Computed values

| Formula | Space group | System | Functional | Remark | Result | lab value |
|---|---|---|---|---|---|---|
| Ba2AlTaO6 | Fm-3m | - | AM05 | - | mean electronic relative permittivity 4.683; long-wavelength refractive index (mean over directions) 2.164; birefringence (extraordinary less ordinary index) 0.000 | - |
| tetragonal Hf1 Nb3 Ru2 Zn2 | I4mm | - | r²SCAN+SOC | - | volume 16.3 Å³ per atom | - |
| fergusonite lutetium tantalate | C2/c | - | DFT-PBEsol | - | static dielectric constant 20.0 | LuTaO4 (M'-type fergusonite, P2/a, P2/c): static permittivity = 16.2 (ceramic, 300 K, infrared reflectivity fit) |
| δ-Al3Ni2 | P-3m1 | - | vdW-DF2 | - | volume 14.8 Å³ per atom | - |
| cubic Ir1 Ta2 W1 | Fm-3m | - | AM05 | without LO-TO splitting | highest zone-center phonon 187 cm⁻¹ | - |
| rhombohedral Cd1 Pb3 S5 Sn1 | R3m | uniaxial [0001] strain of +1%, laterally clamped | DFT-PBEsol | - | computed smallest direct gap 0.258 eV | - |
| AlB2-type hafnium diboride | P6/mmm | - | RPA@r²SCAN | - | formation energy -1.03 eV per atom | formation enthalpy = -1.161 eV/atom (hexagonal) |
| rhombohedral Ag1 Ge1 P1 | R3m | - | TASK | - | density of states within about 0.2 eV of the Fermi level 0.206 states/eV per atom; mean Fermi velocity 4.736 10⁵ m/s | - |
| orthorhombic Mo1 N4 Ta1 W2 | Pmm2 | - | PET-MAD-S 1.6 (machine-learned potential) | - | formation energy -0.52 eV per atom | - |
| monoclinic Br1 C1 I1 N2 Sr2 | Cm | - | DFT-r2SCAN | - | volume 25.8 Å³ per atom | - |
| monoclinic Al1 Br6 Rh1 | C2 | - | r²SCAN+D3(BJ) | without LO-TO splitting | highest zone-center phonon 311 cm⁻¹ | - |
| tetragonal Cu1 Ir1 Zn1 Zr1 | I-4m2 | in the unit cell of ZrIrPtZn | DFT-PBEsol | - | density of states within about 0.2 eV of the Fermi level 0.584 states/eV per atom; mean Fermi velocity 3.111 10⁵ m/s; Drude plasma energy (mean over directions) 3.153 eV; Drude plasma energy (in the basal plane) 3.252 eV; Drude plasma energy (along c) 2.945 eV; resistivity times mean free path, ρλ (mean over directions) 17.19 10⁻¹⁶ Ω m² | - |
| rhombohedral vanadium diboride | R-3m | uniaxial strain ε = +0.8% along [0001] | DFT-HSE06 | - | density of states within about 0.2 eV of the Fermi level 0.139 states/eV per atom; energy relative to the unstrained cell 0.961 meV/atom; uniaxial stress, positive in tension 4.606 GPa | - |
| Al5P4As | I-4m2 | - | PET-OMat-S (machine-learned potential) | - | elastic constant C44 58.26 GPa; Poisson's ratio (Hill average) 0.260; Vickers hardness (empirical estimate) 6.852 GPa; longitudinal speed of sound in a polycrystal 7.348 km/s; transverse speed of sound in a polycrystal 4.185 km/s; elastic Debye temperature 498.9 K | - |
| orthorhombic Al2 N1 P1 | Pmc21 | under biaxial strain of -3% in the (010) plane | DFT-PBEsol | - | energy relative to the unstrained cell 19.30 meV/atom; mean in-plane stress, positive in tension -7.011 GPa | - |
| Ga3AlNAs3 | Pm | +1% biaxial strain in the (001) plane | DFT (LDA) | - | volume 19.0 Å³ per atom | - |